Calculated properties

When an isolated sheet of WSSe [P-3m1] (2 layers) is calculated with PBE0@PBE, the calculated minimum direct band gap is 2.906 eV. Experiment gives WSSe (alloy, P63/mmc) an optical gap of 1.77 eV (1 layer, micro-photoluminescence peak).
We ran HSE06@PBE on monoclinic Ga2S3 (010) [Cc] (9.8 Å film) and found that its calculated minimum direct band gap is 2.830 eV. Experimentally, bulk Ga2S3 (Cc) has a band gap of 2.8 eV.
When MgZn2O3 [P3m1] is calculated with HSEsol, the calculated minimum direct band gap is 2.792 eV. When MgZn2O3 (alloy, P63mc) is measured, the band gap is 3.99 eV (film, optical transmission).
When an isolated sheet of delta-GaSe [P63mc] (3 layers) is calculated with HSE06@PBE, the calculated minimum direct band gap is 1.967 eV. In the lab, GaSe (P63mc) shows a band gap of 3.5 eV (film, 1 layer, 77 K, scanning tunnelling spectroscopy).
We ran PBE+D3 on a sheet of Ga2TeSe [P3m1] (2 layers) and found that its calculated minimum direct band gap is 1.044 eV. Experiment gives GaTe0.5Se0.5 (alloy, monoclinic, C2/m) a band gap of 1.8 eV (nanostructure, photoluminescence).
We ran DFT-r2SCAN on SiGeO4 [P-421m] and found that its calculated minimum direct band gap is 3.363 eV.
We ran rVV10 on alpha-GeSe and found that its calculated minimum direct band gap is 0.937 eV. In the lab, it shows a smallest direct gap of 1.21 eV (orthorhombic layered, 300 K, photoreflectance).
When SiO2 (100) [Pna21] (10.2 Å film) is calculated with DFT-PBE, the calculated minimum direct band gap is 2.362 eV. Experiment gives bulk SiO2 (P42/mnm) an optical gap of 8.75 eV (single crystal, 290 K, optical absorption threshold).
We ran DFT-r2SCAN on a sheet of r-BN [R3m] (4 layers) and found that its calculated minimum direct band gap is 4.965 eV. Experimentally, BN (hexagonal (h-BN), P63/mmc) has a smallest direct gap of 6.45 eV (film, doped, 300 K, photocurrent excitation spectroscopy).
When NaCl-type CsI (110) (13.5 Å film) is calculated with HSE06@PBE, the calculated minimum direct band gap is 4.403 eV. Experimentally, bulk CsI (B2 (CsCl-type), Pm-3m) has a band gap of 6.3 eV.
When the (11-20) surface of BAlN2 [P3m1] (4.3 Å film) is calculated with DFT-HSE06, the calculated minimum direct band gap is 3.143 eV.
When R8 Sn (11-20) (12.7 Å film, hydrogen-capped) is calculated with DFT-r2SCAN, the calculated minimum direct band gap is 0.401 eV. When bulk Sn (Fd-3m) is measured, the band gap is 0 eV (at an unstated temperature).